First-principles data

rubidium aluminate (Fd-3m, cubic) | DFT-PBEsol | mean atomic volume 16.3 Å³/atom [experiment: volume = 15.47 Å³/atom (diffraction)]
CoVAsP (P3m1, trigonal), at p = 1.5 GPa | DFT (r2SCAN) | mean atomic volume 13.4 Å³/atom